DFT results

ordered YAl0.5In0.5O3 (Cm)
functional: r2SCAN+rVV10
cell volume per atom: 13 Å^3/atom

Rh3Sn2Y (P6mm)
functional: PET-OMat-S (machine-learned potential)
cell volume per atom: 20 Å^3/atom

Hf6ZrTiRh4 (I4mm)
functional: optB88-vdW
cell volume per atom: 18 Å^3/atom

V2Rh3Ir3 (P-6m2)
functional: PBEsol
cell volume per atom: 13 Å^3/atom

Na6O2S (P-31m)
functional: PBEsol
cell volume per atom: 20 Å^3/atom

ordered In0.25Ga0.75As (Amm2)
functional: r2SCAN
cell volume per atom: 24 Å^3/atom

β-zinc molybdate
functional: HSE06
cell volume per atom: 11 Å^3/atom
measured: ZnMoO4 (P-1): volume 14.27 Å³/atom (diffraction)

ordered Al2As0.5Sb0.5Bi (P2/m), under an applied pressure of 2 GPa
functional: LDA
cell volume per atom: 22 Å^3/atom